tetragonal TiNbH4 (P4/mmm); DFT-PBEsol; mass density: 5.467 g/cm^3; average distance from each atom to its closest neighbor: 1.912 Å; mean Ti–neighbor distance (8 nearest neighbors): 1.905 Å; mean Nb–neighbor distance (8 nearest neighbors): 1.947 Å
epsilon-dititanium nitride, under biaxial strain of +3.6% in the (001) plane, other dimensions fixed; DFT-PBEsol; ρ0 × λ (∥ c): 8.002 10⁻¹⁶ Ω m²; strain energy: 46.59 meV/atom; mean in-plane normal stress in the tension-positive convention: 15.65 GPa
cubic Na2Te (disodium telluride) (Fm-3m), at 4 GPa; r²SCAN+D3(BJ); average volume per atom: 27.2 A^3/atom; vs experiment: Na2Te (Fm-3m) at ambient pressure: volume = 32.42 Å³/atom (diffraction)
tetragonal ordered Sc0.5In0.5N (I-42d); DFT-PBEsol; directional harmonic mean hole mass ⟨1/mh*⟩⁻¹: 1.642 m_e; Voigt–Reuss–Hill shear modulus: 43.84 GPa; Young's modulus (Voigt–Reuss–Hill average): 119.2 GPa; elastic stiffness constant C11: 171.8 GPa; elastic stiffness constant C12: 122.6 GPa